Computed values

* ZnGa2TeSe3 (space group #10): HSE06 hybrid DFT theoretical energy band gap 1.32 eV
* Y2MgSe4 (space group Fd-3m): DD-r2SCANH with spin-orbit coupling theoretical energy band gap 2.66 eV
* Ca7W4O19 (space group #12): HSE06 hybrid DFT theoretical energy band gap 4.18 eV
* HgZnTe2 (space group #115): r2SCAN+rVV10 theoretical energy band gap 0.51 eV
* CaSb4O9 (space group #13): HSE06 hybrid DFT theoretical energy band gap 3.45 eV
* In4(P2S6)3 (space group P21/c): HSE06 hybrid DFT theoretical energy band gap 2.54 eV
* MgCrO4 (space group Cmcm): HSE06 hybrid DFT theoretical energy band gap 3.92 eV
* Ca2Hf7O16 (space group #148): HSE06 hybrid DFT theoretical energy band gap 5.98 eV
* SrAu2GeSe4 (space group #23): G0W0 with spin-orbit coupling theoretical energy band gap 1.79 eV
* Bi2NiO6 (space group #136): HSE06 hybrid DFT theoretical energy band gap 0.44 eV
* β-Ga2Se3 (space group #9): r2SCANh theoretical energy band gap 2.21 eV [measured: band gap = 2.28 eV (optical absorption edge)]
* Sb2Te3 (space group #166), start: HSE06: GW (G₀W₀@HSE06) theoretical energy band gap 0.26 eV [measured: band gap = 0.3 eV (tetradymite, 298 K)]
* SrLa3Te4 (space group #166): r2SCAN+rVV10 theoretical energy band gap 0.00 eV
* Ag2CdSiSeS3 (space group Cm): DD-r2SCANH with spin-orbit coupling theoretical energy band gap 2.21 eV
* CuV2O6 (space group #2): HSE06 hybrid DFT theoretical energy band gap 3.50 eV
* HgIn4As4Se (space group R3m): evGW0 theoretical energy band gap 0.36 eV
* langbeinite-type Cs2Mg2W3O12: HSE06 hybrid DFT theoretical energy band gap 6.39 eV
* C2N2 (space group #61): r2SCAN+rVV10 theoretical energy band gap 4.83 eV
* AgInSnS4 (space group #91): HSE06 hybrid DFT theoretical energy band gap 1.69 eV
* inverse spinel Zn2SnO4 (space group #74): DD-RSH-CAM with spin-orbit coupling theoretical energy band gap 4.31 eV
* Mg3Ga2S6 (space group #166): HSE06 hybrid DFT theoretical energy band gap 2.37 eV
* InAsSe3 (space group #36): HSE06+D3 theoretical energy band gap 1.15 eV
* LiPbI3 (space group #36): HSE06+D3 theoretical energy band gap 3.37 eV
* orthorhombic ZnSiN2 (space group Pna21): HSE06 hybrid DFT theoretical energy band gap 4.92 eV